MnNiV2O7 [C2] was studied in DFT (PBEsol) (remark: not the ground state), where its volume per atom equals 11.7 Å^3/atom.
Mo2Ta2WC5 [R3m] was studied in PET-OMAD-S (machine-learned potential) (remark: without LO-TO splitting), where its maximum zone-center phonon frequency (no LO-TO splitting) equals 701 1/cm.
Within PBEsol+DMFT, Ti6N6TeS2 [P-31m] (with the lattice vectors of Zr6N6TeS2) is found to have a calculated band-gap energy of 0.00 eV.
Within r²SCAN+D3(BJ), 1T-vanadium diselenide [P-3m1] (external pressure of 1.5 GPa) is found to have a net spin moment of 0.35 μ_B/atom.
Within PET-OMat-S (machine-learned potential), Y2Co2CAl2 [C2/m] is found to have an incompressibility of 96 GPa.
NbZnAgO4 [I-4] ((001) in-plane biaxial strain of -0.75%) was studied in DFT (PBEsol), where its volume per atom equals 16.0 Å^3/atom.
CoGaF6 [R-3] (uniaxial [0001] strain of +1.5%, laterally clamped) was studied in DFT (r2SCAN), where its average nearest-neighbor distance equals 1.903 Å, its shortest Ga–neighbor distance in the first coordination shell equals 1.901 Å and its longest Ga–neighbour distance in the first coordination sphere equals 1.901 Å.
ordered Rb0.5K0.5CuH2 [F-43m] was studied in DFT (r2SCAN), where its volume per atom equals 14.1 Å^3/atom.
CoCu3Ti3Al [C222] was studied in DFT (PBEsol) (remark: doubtful: the average over energy may be far from the value at the Fermi level itself, and can even change the other way), where its N(E) within ~0.2 eV of EF equals 0.940 states/eV per atom.
Within hybrid DFT (HSE06), Ti3TaSi4C8 [R3m] is found to have a volume per atom of 11.8 Å^3/atom.
Within rVV10, C10H10Cl4N2Pt [C2/m] (external pressure of 1.5 GPa) (remark: without LO-TO splitting) is found to have a maximum zone-center phonon frequency (no LO-TO splitting) of 3164 1/cm.
ordered PbMg0.5Zn0.5Te2 [Pm] was studied in TASK, where its harmonic average of the effective mass of holes over crystal directions equals 0.539 m0.
Within r²SCAN+rVV10, C4H10Cl2N10Zn [C2/c] (external pressure of 12 GPa) is found to have a unit-cell parameter a of 11.61 Å, a b-axis lattice constant of 8.571 Å, a unit cell dimension c of 9.963 Å, a ρ_calc of 2.566 g/cm^3, an average nearest-neighbor distance of 1.237 Å and a shortest Zn–neighbor distance in the first coordination shell of 1.942 Å. In experiments on C4H10Cl2N10Zn (C2/c), a = 13.358, b = 9.694, c = 10.999 Å (single crystal, 120 K, single-crystal X-ray diffraction, on the paper's own axes).
Within DFT (r2SCAN), ZnSe [Fm-3m] (at 2 GPa) is found to have a volume per atom of 18.3 Å^3/atom. Experimentally, ZnSe (F-43m) at ambient pressure has a volume of 22.76 Å³/atom (diffraction).
ordered Zn0.2Hg0.8Se0.4Te0.6 [I-4m2] ((001) in-plane biaxial strain of -0.5%) was studied in DFT (r2SCAN), where its volume per atom equals 31.6 Å^3/atom.
Within BLYP, Ni4Au5 [C2/m] is found to have a calculated band-gap energy of 0.00 eV.